WO3 (space group Pm-3m) by PBEsol → computed smallest direct gap 1.612 eV [observed: WO3 (P21/c): smallest direct gap = 3.5 eV (direct optical gap, photoelectrochemical)]
Ba2ZrSnO6 (space group Fm-3m) by LDA (VWN) → computed smallest direct gap 4.076 eV [observed: BaZr0.5Sn0.5O3 (alloy, Pm-3m): band gap = 4.2 eV (UV-vis diffuse reflectance at room temperature)]
orthorhombic PbCsBr3, [100] axis strained uniaxially by -1% by PBE → computed smallest direct gap 2.966 eV
AlInO3 (space group R3m) by HSE06@PBE → computed smallest direct gap 4.120 eV
HfZrTi2S8 (space group Cmm2), +2% biaxial strain in the (001) plane, other dimensions held by GFN1-xTB (tight binding) → computed smallest direct gap 0.360 eV
AlSc3O6 (space group Cm), constrained to the Ga3AlO6 lattice by revTPSS → computed smallest direct gap 4.781 eV
marcasite-type FeSe2 (space group Pnnm) by GW (G₀W₀@PBE) → computed smallest direct gap 0.879 eV
RbCsGe2Br6 (space group P4/mmm) by HSE06 → computed smallest direct gap 1.265 eV
GeSi2O6 (space group C2), [100] axis strained uniaxially by -2% by PBE → computed smallest direct gap 4.632 eV
GeSi3 (space group R3m), pressure: 2 GPa by B3PW91 → computed smallest direct gap 2.337 eV
orthorhombic perovskite NbRbO3, (001) in-plane biaxial strain of -4.5%, no out-of-plane cell relaxation by GW (G₀W₀@PBE) → computed smallest direct gap 3.977 eV
LiNaH2 (space group P4/mmm) by GW (G₀W₀@PBE) → computed smallest direct gap 6.019 eV